{"formula": "orthorhombic barium aluminum germanide (Ba3Al2Ge2)", "sg": "Immm, orthorhombic", "xc": "PET-MAD-S 1.6 (machine-learned potential)", "lowest optical phonon at the zone centre (negative if imaginary) [cm⁻¹]": 53.18}
{"formula": "Mn7Ru", "sg": "Im-3m", "xc": "DFT (PBEsol)", "lowest optical phonon at the zone centre (negative if imaginary) [cm⁻¹]": -103.9}
{"formula": "orthorhombic Cu3ClI2", "sg": "Imm2, orthorhombic", "xc": "PBEsol+D3(BJ)", "remark": "without LO-TO splitting", "highest zone-center phonon [cm-1]": 260}
{"formula": "monoclinic cesium mercury telluride (Cs2HgTe2)", "sg": "C2/m, monoclinic", "xc": "AM05", "electron effective mass [m_e]": 0.35}
{"formula": "hexagonal Zr5BSn3", "sg": "P6_3/mcm, hexagonal", "xc": "DFT (r2SCAN)", "volume [Å³/atom]": 20.5}
{"formula": "orthorhombic C4H6I2N2Zn", "sg": "Cmcm, orthorhombic", "case": "pressurized to 0.5 GPa", "xc": "r2SCAN+D3(BJ)", "lowest optical phonon at the zone centre (negative if imaginary) [cm⁻¹]": -176.7}
{"formula": "monoclinic CrSi (chromium monosilicide)", "sg": "P2_1/c, monoclinic", "case": "uniaxial strain ε = -3% along [100]", "xc": "rSCAN", "density of states within about 0.2 eV of the Fermi level [states/eV per atom]": 0.574}
{"formula": "orthorhombic Pt-Cu-Al compound Pt5Cu2Al7", "sg": "Cmmm, orthorhombic", "xc": "DFT (r2SCAN)", "lattice constant a [Å]": 4.112, "lattice constant b [Å]": 28.80, "lattice constant c [Å]": 3.306, "density [g/cm³]": 10.95, "mean distance to the nearest neighbour [Å]": 2.617}
{"formula": "1T-NbSe2", "sg": "P-3m1", "case": "+2.4% uniaxial strain along [11-20]", "experiment": "unstrained NbSe2 (P-6m2): volume 21.56 Å³/atom (diffraction)", "xc": "DFT (LDA)", "volume [Å³/atom]": 20.6}
{"formula": "orthorhombic Ca2LaPt2PdGa3", "sg": "Amm2, orthorhombic", "xc": "PET-OMat-S (machine-learned potential)", "lowest optical phonon at the zone centre (negative if imaginary) [cm⁻¹]": 53.18}
{"formula": "orthorhombic rubidium platinum sulfide (Rb2Pt3S4)", "sg": "Fmmm, orthorhombic", "case": "biaxial ε_∥ = -1%, (001) plane", "xc": "DFT (PBEsol)", "hole mass (harmonic mean over directions) [m_e]": 1.068, "energy relative to the unstrained cell [meV/atom]": 1.523, "mean in-plane stress, positive in tension [GPa]": -0.941}
{"formula": "NbFe6Ir", "sg": "P4/mmm", "xc": "WC", "density of states within about 0.2 eV of the Fermi level [states/eV per atom]": 0.844, "spin polarisation near the Fermi level [%]": -8.05, "largest spin moment on one atom [μB]": 2.577, "orbital moment of the most magnetic element [μB]": 0.079}